First-principles data

We ran GFN1-xTB (tight binding) on Si5C3 in Amm2 (at 12 GPa) and found that its volume per atom is 12 Å³/atom. We ran r2SCAN meta-GGA on SrMgAu$_2$In$_2$ in P$\bar{3}$m1, trigonal and found that its volume per atom is 24 Å³/atom. We ran DFT-LDA on Mo$_2$RhNi in Pmmm, orthorhombic and found that its volume per atom is 13 Å³/atom. When KMgCuSe2 in P2/c (at 6 GPa) is calculated with DFT-LDA, the volume per atom is 20 Å³/atom. We ran B3PW91 on Ba$_2$PtH$_4$ in I4/mmm, tetragonal and found that its volume per atom is 18 Å³/atom. We ran N12 on ferroelectric LiNbO$_3$ ((11$\bar{2}$0) biaxial strain, ε = +1%) and found that its volume per atom is 11 Å³/atom. Experimentally, unstrained LiNbO3 (R3c) has a volume of 10.62 Å³/atom (293 K, diffraction). When SiSTe in R$\bar{3}$m, rhombohedral ((0001) biaxial strain, ε = +1.5%) is calculated with vdW-DF3-opt2, the volume per atom is 23 Å³/atom. When ordered Hg$_{0.5}$Zn$_{0.5}$Te in I$\bar{4}$2d, tetragonal is calculated with DFT-LDA, the volume per atom is 30 Å³/atom. We ran DFT (PBEsol) on ZrNi$_4$In in F$\bar{4}$3m, cubic and found that its volume per atom is 13 Å³/atom. When CsFeF$_6$ in R$\bar{3}$m, rhombohedral is calculated with r2SCAN meta-GGA, the volume per atom is 17 Å³/atom. When NaCaBi in F$\bar{4}$3m, cubic is calculated with SCAN, the volume per atom is 35 Å³/atom. When BaIrNiCu in R3m, rhombohedral ((0001) biaxial strain, ε = -0.8%) is calculated with DFT-LDA, the volume per atom is 20 Å³/atom. We ran r2SCAN meta-GGA on Ti2Pt2GeC in R3m and found that its volume per atom is 16 Å³/atom. We ran HSE06 hybrid DFT on ZrCu$_4$ZnAl$_2$ in P4/mmm, tetragonal and found that its volume per atom is 14 Å³/atom. When ordered Mg$_{0.5}$Zn$_{0.5}$O in P$\bar{6}$m2, hexagonal is calculated with r2SCAN meta-GGA, the volume per atom is 11 Å³/atom. We ran DFT-LDA on VPtAl$_2$ in P4/mmm, tetragonal and found that its volume per atom is 14 Å³/atom.